Computed values

crystal	symmetry	system	theory	remark	result	lab value
WCo7	Fm-3m	under biaxial strain of +1% in the (001) plane	DFT-LDA	-	atomic volume 10.6 Å³ per atom	-
Mg2Cu3Ge	P6_3/mmc	-	OFR2	-	atomic volume 14.3 Å³ per atom	-
beta-indium(II) selenide	-	-1% [0001] uniaxial strain	rVV10	without LO-TO splitting	maximum zone-center phonon frequency (no LO-TO splitting) 212 1/cm	unstrained InSe (P63/mmc): highest zone-centre phonon = 227 cm⁻¹ (micro-Raman at room temperature)
V3CP	Cmcm	under biaxial strain of -0.5% in the (001) plane	r2SCAN meta-GGA	-	longest V bond length in the first coordination shell 2.063 Å; out-of-plane strain normal to (001) 0.386 %	-
Ti6IrCo	I4/mmm	sheared by +6.75% between the [110] and [001] axes	MACE-MPA-0 (machine-learned potential)	-	energy relative to the unstrained structure 16.55 meV atom⁻¹; τ_shear 5.075 GPa	-
MgHg5S3Te3	P3m1	-	M08-SO	-	theoretical minimum direct band gap 1.401 eV	-
PbCu2SiTe4	I222	-	B1WC	doubtful	theoretical band gap Eg 0.84 eV	-
Y3Se4	R-3m	-	rVV10	without LO-TO splitting	maximum zone-center phonon frequency (no LO-TO splitting) 218 1/cm	-
Mg5TeSe4	Immm	+1% biaxial strain in the (100) plane	GGA-PBEsol	-	atomic volume 21.6 Å³ per atom	-
C2Br4	P2_1/c	P = 2 GPa	r2SCAN+D3(BJ)	-	theoretical minimum direct band gap 3.560 eV	-
Sb2SSe2	Cc	-	r2SCAN meta-GGA	doubtful: it relaxed to a cell whose proportions differ from the given one's by over 8%; without LO-TO splitting	maximum zone-center phonon frequency (no LO-TO splitting) 319 1/cm	-
TiTa3Si2C6	P3m1	-	HSE06 hybrid DFT	-	mean density of states in a window of roughly ±0.4 eV centred on EF 0.178 states/eV per atom	-
Co5NiCu	I4mm	-	TM	-	mean density of states in a window of roughly ±0.2 eV centred on EF 0.937 states/eV per atom; spin polarisation of the electronic states near the Fermi level -69.56 %; largest local magnetic moment (spin contribution) 1.732 μB	-
Sc2SnN3	P-3m1	-	v2-sregTM	-	mean density of states in a window of roughly ±0.2 eV centred on EF 0.226 states/eV per atom	-
TaSn2Pt2Se10	P-3m1	-	r2SCAN+rVV10	-	mean density of states in a window of roughly ±0.4 eV centred on EF 0.199 states/eV per atom	-
RuPd3Ir2Si3	Ima2	-	TM	doubtful: it includes the strain energy of another functional's geometry	E − E(Amm2 ordering) 1.695 meV atom⁻¹	-